First-principles data

formula, space group, case, experiment, functional, remark, result
SnPbSi14, P-42m, on the lattice of SnGeSi14, -, DFT (PBEsol), without LO-TO splitting, highest-frequency Γ mode without LO–TO splitting 486 cm-1
YInO3 (yttrium indium oxide), No. 148, at 4.5 GPa, YInO3 (P63cm) at ambient pressure: volume 13.86 Å³/atom (diffraction), PET-OMat-S (machine-learned potential), -, atomic volume 13.6 Å3/atom